{"formula": "fluorite PrO2", "sg": "Fm-3m", "case": "at 4 GPa", "xc": "rSCAN", "volume per atom [Å³/atom]": 13, "observed": "PrO2 (Fm-3m) at ambient pressure: volume 13.08 Å³/atom (diffraction)"}
{"formula": "Hf5N5O2", "sg": "C2/m, monoclinic", "xc": "PET-OMat-S (machine-learned potential)", "volume per atom [Å³/atom]": 12}
{"formula": "MgCdSn2O6", "sg": "R3, rhombohedral", "case": "+4.5% uniaxial strain along [0001]", "xc": "DFT-PBEsol", "volume per atom [Å³/atom]": 12}
{"formula": "SnSi2CGe2", "sg": "Cm, monoclinic", "case": "+2.4% biaxial strain in the (001) plane", "xc": "DFT-r2SCAN", "volume per atom [Å³/atom]": 19}
{"formula": "ZrSe2", "sg": "P42/nmc, tetragonal", "xc": "DFT-r2SCAN", "volume per atom [Å³/atom]": 24}
{"formula": "ZrTaCoSi2", "sg": "I-4m2, tetragonal", "case": "-2% biaxial strain in the (001) plane", "xc": "PET-OMat-S (machine-learned potential)", "volume per atom [Å³/atom]": 15}
{"formula": "ZnSiO3", "sg": "Ibam, orthorhombic", "xc": "DFT-PBE", "volume per atom [Å³/atom]": 14, "observed": "ZnSiO3 (C2/c): volume 11.05 Å³/atom (diffraction)"}
{"formula": "Li3V3NbO8", "sg": "R-3m, rhombohedral", "xc": "DFT-PBE", "remark": "not the ground state", "volume per atom [Å³/atom]": 10}